Simulation summary

Compound & Symmetry & System & Functional & Remark & Result & observed \\
\hline
CdO & I4/m, #87 & - & LAK & doubtful: it includes the strain energy of another functional's geometry & enthalpy of formation -1.25 eV atom⁻¹ & CdO (Fm-3m): formation enthalpy = -258.4 kJ/mol (298 K, Kubaschewski thermochemical tables) \\
(001) MoSi$_2$ surface & Pnma, #62 & d$_{slab}$ = 16.7 Å & r2SCAN & - & WF 3.68 eV & MoSi2 (I4/mmm): work function = 4.73 eV \\
Sr2MnPt3Si4 & C222 & Pd substituting for Pt (4-fold site), 1 in 9 & r2SCAN & - & density of states N(E) averaged over approximately E$_F$ ± 0.4 eV 0.426 states/eV per atom; spin polarization ratio near the Fermi energy 1.95 %; total magnetization of the cell 10.26 Bohr magnetons; max. atomic spin moment m$_s$ 3.701 Bohr magnetons & - \\
ZrNbCN & P3m1, #156 & - & r2SCAN & - & enthalpy of formation -1.06 eV atom⁻¹ & - \\
(110) Ta$_2$W$_2$VC$_5$ surface & I4/mmm, #139 & d$_{slab}$ = 6.5 Å & PBEsol & - & density of states N(E) averaged over approximately E$_F$ ± 0.2 eV 0.574 states/eV per atom & - \\
(100) Zr$_2$Sn surface & Pnma, #62 & d$_{slab}$ = 5.9 Å & HISS & - & WF 3.86 eV & - \\
ordered Sn$_{0.75}$Si$_{0.25}$O$_2$ & P3, #143 & - & rigid-ion Morse (force field) & - & B$_0$ 50 GPa & - \\
Mg$_4$NiCu & P4/mcc, #124 & Li$_{Mg}$ defect, 6.25% Li doping & r2SCAN+rVV10 & - & density of states N(E) averaged over approximately E$_F$ ± 0.4 eV 0.390 states/eV per atom & - \\
(10$\bar{1}$1) Ni$_3$Sn$_2$ surface & R$\bar{3}$m, #166 & d$_{slab}$ = 8.8 Å & r2SCAN & - & WF 4.48 eV & - \\
Ga$_7$P$_2$As$_4$Sb & R3m, #160 & Pb$_{Ga}$ defect (site 3 of 7), substituted fraction x = 1/21 & PBEsol & doubtful: it relaxed to a cell whose proportions differ from the given one's by over 8% & total magnetization of the cell 0.281 Bohr magnetons; max. atomic spin moment m$_s$ 0.035 Bohr magnetons & - \\
Ba2ZnNAs & P21/m & Al substituting for Zn, 1 in 8 & r2SCAN & doubtful & total magnetization of the cell 0.245 Bohr magnetons; max. atomic spin moment m$_s$ 0.006 Bohr magnetons & - \\
Ruddlesden-Popper Sr3Fe2O6 & I4/mmm & (101) surface, 11.2 Å film & r2SCAN+rVV10 & not the ground state & WF 3.20 eV & - \\
CsLiMgS$_2$ & C2/m, #12 & neutral Vac$_{Mg}$ defect, supercell of 30 atoms & PBEsol & - & total magnetization of the cell 2 Bohr magnetons; max. atomic spin moment m$_s$ 0.329 Bohr magnetons & - \\
HfSnO$_4$ & Pmmm, #47 & neutral Vac$_{O}$ defect (next to 1 Hf and 2 Sn), supercell of 24 atoms & PBEsol & - & average outward breathing displacement of the defect's nearest neighbours -0.026 angstrom; maximum atomic displacement in the host lattice 0.270 angstrom & - \\
ZrTi2Te6 & P-31m & Mo substituting for Ti, 1 in 6 & MACE-MPA-0 (machine-learned potential) & doubtful: it includes the strain energy of another functional's geometry & substitution energy 1.83 eV & - \\
MgFeCr$_4$O$_8$ & Imm2, #44 & neutral Vac$_{Cr}$ defect (site 1 of 2), supercell of 28 atoms & PBEsol & - & density of states N(E) averaged over approximately E$_F$ ± 0.4 eV 0.394 states/eV per atom; spin polarization ratio near the Fermi energy -15.74 %; total magnetization of the cell 6.896 Bohr magnetons; max. atomic spin moment m$_s$ 3.439 Bohr magnetons & - \\